Computed values

formula  symmetry  case  method  remark  result  observed
ZrSnO4  Cmmm  -  DFT (PBEsol)  -  density 6.052 g/cm³; mean distance to the nearest neighbour 2.080 Å; lattice constant a 6.805 Å; lattice constant b 6.871 Å; lattice constant c 3.215 Å; mean distance from the Sn site to its 6 nearest neighbours 2.082 Å  -
baddeleyite-type TaNO  -  -3.6% [001] uniaxial strain, lateral dimensions fixed  DFT (PBE)  without LO-TO splitting  top optical phonon 849 cm⁻¹  unstrained TaNO (P21/c): highest zone-centre phonon 835 cm⁻¹ (powder, Raman at ambient conditions)
ordered NbSe0.5S0.5  P-6m2  -  DFT (PBE)  -  volume 16.7 Å³ per atom  -
WMo6C7  P-6m2  ε_biax = +0.8% in the (11-20) plane  r2SCAN meta-GGA  -  strain normal to the (11-20) plane -0.467 %  -